Simulation summary

* TiNbGa2As2 (No. 99): TPSS volume 16.9 A^3/atom
* KCdP (No. 194): HSE06 hybrid DFT volume 28.2 A^3/atom
* MgZnGe2As4 (No. 7): HSE06 hybrid DFT calculated minimum direct band gap 1.211 eV
* ScGaAl2N4 (No. 10): r2SCAN meta-GGA (remark: without LO-TO splitting) highest-frequency Γ mode without LO–TO splitting 742 cm⁻¹
* CuSO4 (No. 82): MACE-MPA-0 (machine-learned potential) (remark: doubtful: it relaxed to a cell whose proportions differ from the given one's by over 8%; without LO-TO splitting) highest-frequency Γ mode without LO–TO splitting 942 cm⁻¹ [experiment: CuSO4 (Pnma): highest zone-centre phonon = 1195 cm⁻¹ (powder, Raman)]
* BaCaLa2Au (No. 123): mBEEF calculated band gap 0.00 eV
* ZrSn2S4Se2 (No. 156), +1.5% uniaxial strain along [11-20]: HSE06+D3(BJ) volume 22.6 A^3/atom
* HgTe (No. 216), -1.2% biaxial strain in the (001) plane: WC lowest zone-center optical phonon frequency (negative if imaginary) 130.0 cm⁻¹
* Pt2Cd3 (No. 164): GGA-PBEsol (remark: without LO-TO splitting) highest-frequency Γ mode without LO–TO splitting 185 cm⁻¹
* TiCuAl3 (P3m1): optB86b-vdW calculated band gap 0.00 eV
* Mo6GaSi (No. 200): GGA-PBEsol B0 258 GPa
* BaHOAt (No. 12): GGA-PBEsol θD from the mean sound velocity 98.61 K
* ZrPtZn (P-62m): r2SCAN meta-GGA formation energy from the elements -0.91 eV/atom
* Ca2NH (No. 164): HISS+SOC volume 16.3 A^3/atom [experiment: Ca2NH (Fd-3m): volume = 16.28 Å³/atom (293 K, diffraction)]
* Ba3AsCl3 (Pm-3m): r2SCAN meta-GGA theoretical density 3.664 g/cm^3, mean distance to the closest neighbouring atom 3.227 angstrom, a-axis length 6.454 angstrom, mean Ba-site bond distance (CN = 6) 3.227 angstrom
* LaV2CoIr (Cmcm): HSE06 hybrid DFT density of states within about 0.2 eV of the Fermi energy 0.586 states/eV per atom
* PdPtNi8 (No. 83): PET-OMat-S (machine-learned potential) formation energy from the elements -0.02 eV/atom
* Nb4Rh4Bi3Sb (No. 215): GGA-PBEsol spin polarization near the Fermi level 29.16 %
* B1 AlN, -1.2% biaxial strain in the (001) plane: r2SCAN+D3(BJ)-ATM lowest zone-center optical phonon frequency (negative if imaginary) 427.7 cm⁻¹, relative permittivity εr (electronic contribution, averaged over directions) 4.693, polarization-averaged long-wavelength refractive index 2.166, ne − no 0.023 [experiment: unstrained AlN (P63mc): electronic permittivity = 4.6, refractive index = 2.15 (at 413.3 nm)]
* VInF3 (No. 221), -3% biaxial strain in the (111) plane: PBEsol+U magnetic moment 0.00 μB/atom
* SnSi3 (No. 31): GGA-PBEsol formation energy from the elements 0.10 eV/atom
* Cu2InGaTe4 (No. 121): PET-OMat-S (machine-learned potential) lowest zone-center optical phonon frequency (negative if imaginary) 46.18 cm⁻¹, average lattice thermal conductivity at 300 K 6.694 W/(m K), in-plane (⊥ c) lattice thermal conductivity at 300 K 7.032 W/(m K), lattice contribution to the c-axis thermal conductivity at 300 K 6.018 W/(m K), mean phonon thermal conductivity κph at 300 K, excluding phonon-isotope scattering 6.791 W/(m K)
* CuAl4 (No. 166): HISS B0 97 GPa
* Al4BiAsSb2 (No. 160): SCAN0 volume 27.7 A^3/atom
* SnSiGe2 (P3m1), at 1.5 GPa: MS2 density of states within about 0.2 eV of the Fermi energy 0.046 states/eV per atom
* BaSrWMoO8 (No. 82): GGA-PBEsol polycrystalline shear wave velocity 2.243 km/s, θD from the mean sound velocity 300.1 K
* In2BNAs2 (No. 8): HSE06 hybrid DFT volume 18.5 A^3/atom
* La2AsBi (No. 166): GGA-PBEsol (remark: without LO-TO splitting) highest-frequency Γ mode without LO–TO splitting 143 cm⁻¹
* Al2Se3 (Cc), -1% biaxial strain in the (001) plane: r2SCAN+rVV10 E(ε) − E(0) 1.270 meV atom⁻¹, average in-plane stress (tensile positive) -0.851 GPa
* zircon LuVO4: r2SCAN meta-GGA lowest zone-center optical phonon frequency (negative if imaginary) 96.99 cm⁻¹
* L12 PtPd3, -2% biaxial strain in the (001) plane: r2SCAN meta-GGA (remark: doubtful) ⟨vF⟩ 2.645 10⁵ m/s
* L12 TiAl3 (No. 221), +1% uniaxial strain along [110], other dimensions held: revTPSS density of states within about 0.2 eV of the Fermi energy 0.586 states/eV per atom, ⟨vF⟩ 5.190 10⁵ m/s, E(ε) − E(0) 0.724 meV atom⁻¹, uniaxial normal stress (compression negative) 2.159 GPa